First-principles data

* Mn2Fe5O12 (R3): r²SCAN+U highest magnetic moment on any atom 3.93 μ_B, magnetization 0.00 T, magnitude of the spin polarization at the Fermi level 100 %, energy change from FM to the most stable non-FM ordering -151 meV per magnetic atom
* Ba₄CoRe₂O₁₂ (#166): r2SCAN meta-GGA (remark: the magnetic order is undecided) highest magnetic moment on any atom 2.63 μ_B, magnetization 0.13 T, energy change from FM to the most stable non-FM ordering 0.0 meV per magnetic atom; vs measured: saturation moment per atom = 0.08421 μB (powder, 1.8 K, SQUID saturation magnetization)
* LiYPdPb (#216): GGA-PBE theoretical density 8.48 g/cm^3, decomposition energy ΔE_d (compound minus competing phases) -1 meV/atom, atomization energy per atom 3.76 eV atom⁻¹
* SrIrSi2As (I4mm): r2SCAN meta-GGA net magnetization 0.00 Bohr magnetons per atom
* Os₂Sb₃AsTe₂ (#2): r²SCAN+rVV10 theoretical density 9.15 g/cm^3, atomization energy per atom 4.32 eV atom⁻¹, D(E_F) 0.00 per eV per atom
* EuGe (#62): GGA-PBE theoretical density 7.14 g/cm^3, decomposition energy ΔE_d (compound minus competing phases) 8 meV/atom, atomization energy per atom 3.57 eV atom⁻¹, D(E_F) 1.03 per eV per atom
* InSnGeTe (P-3m1): r²SCAN+rVV10 calculated energy gap 0.11 eV
* LiCrGeO₄ (#115): HSE06 hybrid DFT heat of formation -2.09 eV atom⁻¹